{"compound": "tetragonal GeP", "space_group": "P4/mmm", "method": "r2SCAN", "theoretical Eg [eV]": 0.00, "measured": "GeP (C2/m): band gap = 0.9 eV"}
{"compound": "orthorhombic Nb₂VN₅", "space_group": "Cmcm", "method": "HSE06", "theoretical Eg [eV]": 1.15}
{"compound": "PaVB2", "space_group": "Pnma", "method": "r2SCAN", "heat of formation [eV per atom]": -0.49}
{"compound": "monoclinic NaY₂AgSe₄", "space_group": "P2/m", "method": "r2SCAN+rVV10", "remark": "without LO-TO splitting", "highest Γ-point phonon frequency [cm^-1]": 221}